PbB2Se4 [I422] | DFT (r2SCAN) | formation enthalpy: -0.3 eV/atom
GaNbO4 [I-4] | RPA@r2SCAN | formation enthalpy: -2.3 eV/atom
RhPt₃B₄ [C222, orthorhombic] | RPA@r2SCAN (remark: doubtful: the cell and its end members may not have kept one structure) | excess enthalpy over a mechanical mixture of I4/mmm PtB and I4/mmm RhB: -16.91 meV/atom
MgCd₂ZnS₄ [Pm, monoclinic] | DFT (r2SCAN) | crystallographic density D_x: 3.959 g/cc | average nearest-neighbor distance: 2.420 Å | lattice parameter a: 6.598 Å | b: 4.025 Å | cell length c: 6.991 Å | ∠(a, c) of the conventional cell: 90.06 °
Cu₂AlInSeSTe₂ [P1, triclinic] | hybrid DFT (HSE06) | formation enthalpy: -0.6 eV/atom
bcc tantalum metal, uniaxial strain ∥ [111]: +2.4%, transverse dimensions constant | r2SCAN+SOC | ab-plane ρ × λ: 4.504 10⁻¹⁶ Ω m² | (ρλ)_c: 4.437 10⁻¹⁶ Ω m² | strain energy: 9.376 meV/atom | uniaxial normal stress (compression negative): 6.977 GPa
hexagonal lithium peroxide [P6₃/mmc, hexagonal], under uniaxial strain of -1% in the [11-20] direction | hybrid DFT (HSE06) | computed lowest direct bandgap: 4.212 eV; vs experiment: unstrained LiO (P63/mmc): optical gap = 3.0 eV (powder, 295 K, UV/Vis diffuse reflectance)
Co₄Ti₃Fe [Im-3m, cubic] | WC | net magnetic moment μ: 0.8 μB per atom
BaAlInSe₂Te₂ [Ama2, orthorhombic] | PBEsol+D3 | computed energy gap: 1.7 eV
MgLi₂SiSe₄ [I-42m, tetragonal] | DFT (PBEsol) | cell volume per atom: 23 Å^3/atom
KSnFI₂ [P2₁/m, monoclinic], -3% (001) biaxial strain | r2SCAN+D3(BJ) | lattice parameter a: 8.018 Å | b: 4.353 Å | cell length c: 9.443 Å | crystallographic density D_x: 4.647 g/cc | average nearest-neighbor distance: 2.627 Å | smallest first-neighbour distance of iodine: 3.106 Å
Rh₃CoGa₂ [P-3m1, trigonal] | PET-OMat-S (machine-learned potential) | min. optical phonon freq. at Γ (imag. as negative): 116.1 1/cm